Task: estimate the hybrid DFT (HSE06) result for Rb4Na2Pd3H6 in C2/m.
Answer: calculated band gap 0.92 eV

Task: estimate the DFT (r2SCAN) result for TmPt4Ag in F-43m.
Answer: volume 17.5 Å³ per atom

Q: What does DFT (r2SCAN) give for LiRhSi in No. 129?
A: The net magnetic moment is 0.00 μB per atom.

Q: What does hybrid DFT (HSE06) give for BaSrHf2Te6 in No. 26?
A: The calculated band gap is 0.26 eV.

Task: estimate the DFT (r2SCAN) result for Mn2Ag15O3 in No. 8.
Answer: largest atomic moment 3.43 μB, magnetisation 0.00 T, size of the spin polarisation at Fermi level 0.0 % and lead of parallel spins over the best other order -82 meV per magnetic atom

Q: What does DFT (r2SCAN) give for Na3(BF4)F2 in No. 12?
A: The density is 2.50 g/cm³, the energy above competing phases is 111 meV/atom and the cohesive energy is 4.45 eV/atom.

Q: What does G₀W₀@r²SCAN give for K5Na3Pt4As8 in No. 25 (start: r²SCAN)?
A: The least direct gap by G0W0 from r2SCAN is 0.74 eV and the excess of the least direct gap over the band gap by G0W0 from r2SCAN is 0.07 eV.

Q: What does DFT-PBE give for Ac2Co17 in R-3m?
A: The formation energy is 0.03 eV per atom.

Task: estimate the r²SCAN+U result for LiCoP3O9 in P21 (element: Li).
Answer: energy above rivals once emptied of Li 64 meV per atom

Measurements on Li3N (P6/mmm) find a formation enthalpy of -165 kJ/mol (298 K).
Q: What does DFT (r2SCAN) give for Li3N in No. 160?
A: The formation energy is -0.41 eV per atom.

As measured, AlOCl (Pmmn) has a density of 2.6 g/cm³ (powder, X-ray density, X-ray diffraction).
Q: What does r²SCAN+rVV10 give for AlOCl in No. 59?
A: The density is 2.95 g/cm³, the energy above competing phases is 5 meV/atom and the cohesive energy is 5.33 eV/atom.

Q: What does r²SCAN+U give for K6Lu5VO12 in No. 160?
A: The formation energy is -2.90 eV per atom.

In experiments on In2S3 (I41/amd), the cohesive energy is 3.45 eV per atom (heats of formation). In experiments on In2S3 (β, I41/amd), the density is 4.63 g/cm³ (300 K).
Q: What does DFT (r2SCAN) give for In2S3 in No. 12?
A: The density is 4.52 g/cm³, the energy above competing phases is 30 meV/atom and the cohesive energy is 3.47 eV/atom.

Task: estimate the DFT-PBE result for BaCo2(AsO4)2 in No. 2.
Answer: net magnetic moment 0.00 μB per atom

Q: What does DFT (r2SCAN) give for NaMo2O4 in No. 2?
A: The density is 5.52 g/cm³, the energy above competing phases is -14 meV/atom and the cohesive energy is 5.43 eV/atom.

Experiment gives InCl (P213) a volume of 29.56 Å³/atom (diffraction).
Task: estimate the r²SCAN+rVV10 result for InCl in No. 63.
Answer: volume 28.1 Å³ per atom

Q: What does r²SCAN linear response give for Ac2NiCoO6 in No. 148 (transition: Curie)?
A: The Curie-Weiss temperature by linear response is 492 K and the magnon bandwidth by linear response is 495 meV.

Q: What does PBEsol+DMFT at 600 K with a fixed double counting give for epsilon-NiIn in No. 191 (double counting: fixed, kelvin: 600)?
A: The magnetic ions' share of the states at the poorer edge of the gap by DMFT, taken as 0 if there is no gap or a wide band sets it is 0.0 %.

Q: What does DFT (r2SCAN) give for Mn3O2F2 in C2/m?
A: The net magnetic moment is 0.00 μB per atom.

Q: What does DFT-PBE give for Al6C3N2 in No. 166?
A: The bulk modulus is 164 GPa.

Task: estimate the DFT (r2SCAN) result for Cs2Li4Te3 in No. 139.
Answer: net magnetic moment 0.00 μB per atom

Q: What does r²SCAN+U give for Sr2FeAlO5 in Ima2?
A: The formation energy is -2.83 eV per atom.

Q: What does DFT (r2SCAN) give for LiBCO4 in No. 82?
A: The net magnetic moment is 0.00 μB per atom.

In the lab, FePS (P21/c) shows a band gap of 0.25 eV (arsenopyrite type, ceramic, thermal gap, from resistivity above 500 K, resistivity vs temperature).
Q: What does hybrid DFT (HSE06) give for FePS in No. 14?
A: The calculated band gap is 1.22 eV.

When MgSiN2 (Pna21) is measured, the smallest direct gap is 6.35 eV (film, optical transmittance) and the density is 3.12 g/cm³ (X-ray density, X-ray powder diffraction).
Task: estimate the hybrid DFT (HSE06) result for MgSiN2 in No. 26.
Answer: calculated least direct gap 4.75 eV, density 3.17 g/cm³ and energy above competing phases 73 meV/atom

Task: estimate the r²SCAN+rVV10 result for Tl2HgO2 in No. 12.
Answer: calculated band gap 1.37 eV

Task: estimate the DFT (r2SCAN) result for Fe7RhN in P42/mmc.
Answer: net magnetic moment 2.29 μB per atom

Q: What does DFT (r2SCAN) give for Mn6PdAu2 in Fmmm?
A: The largest atomic moment is 3.97 μB, the magnetisation is 0.00 T, the size of the spin polarisation at Fermi level is 0.0 % and the lead of parallel spins over the best other order is -348 meV per magnetic atom.

Q: What does DFT (r2SCAN) give for CsKZrF6 in P3m1?
A: The density is 3.85 g/cm³, the energy above competing phases is 34 meV/atom and the cohesive energy is 5.05 eV/atom.

Q: What does DFT (r2SCAN) give for LiCuFeF6 in P42nm?
A: The density is 4.02 g/cm³, the energy above competing phases is 15 meV/atom and the cohesive energy is 4.18 eV/atom.

Q: What does DFT (r2SCAN) give for RuIr2S4 in No. 12?
A: The density is 8.96 g/cm³, the cohesive energy is 4.96 eV/atom and the states at Fermi level is 0.327 per eV per atom.

Q: What does DFT (r2SCAN) give for Li2TcCl6 in P-31c?
A: The largest atomic moment is 2.05 μB, the magnetisation is 0.00 T and the lead of parallel spins over the best other order is -7.3 meV per magnetic atom.